First-principles data

Compound	Space group	Case	Method	Remark	Result	lab value
NaScGeS<sub>4</sub>	No. 62	-	a fit to the RPA's screening (on r2SCAN's bands)	-	range-separation parameter μ 1.22 Å⁻¹	-
wurtzite LiBr	P63mc	-	derived from the RPA on a second structure type (on r2SCAN's orbitals)	-	absolute RPA energy difference from the rock-salt structure 3 meV atom⁻¹	-
Rb<sub>2</sub>GeF<sub>6</sub>	No. 71	-	r2SCAN	-	mean atomic volume 18.2 Å³ per atom	Rb2GeF6 (P63mc): volume = 16.35 Å³/atom (diffraction)
Cd<sub>2</sub>Sc<sub>2</sub>O<sub>5</sub>	No. 63	-	r2SCAN	-	ρ 5.99 g/cc; energy relative to the most stable decomposition products 64 meV atom⁻¹; cohesive energy 5.35 eV atom⁻¹	-
Sc2Zr4O8Se2S	P-3m1	-	G0W0 with the Wannier-Mott model (from r2SCAN)	with the binding by the Wannier-Mott model	lowest direct excitonic transition energy from G₀W₀ and the Bethe–Salpeter equation 2.65 eV	-
NaInSb	No. 164	(0001) surface plane	r2SCAN+rVV10	-	ionisation energy 2.43 eV	-
LiZr<sub>2</sub>N<sub>3</sub>	No. 164	-	HSE06	-	calculated minimum vertical gap between the valence and conduction bands 3.48 eV; ρ 5.45 g/cc; energy relative to the most stable decomposition products 48 meV atom⁻¹	-
Gd<sub>2</sub>Nb<sub>2</sub>O<sub>7</sub>	No. 227	-	r2SCANh	-	mean atomic volume 12.8 Å³ per atom	-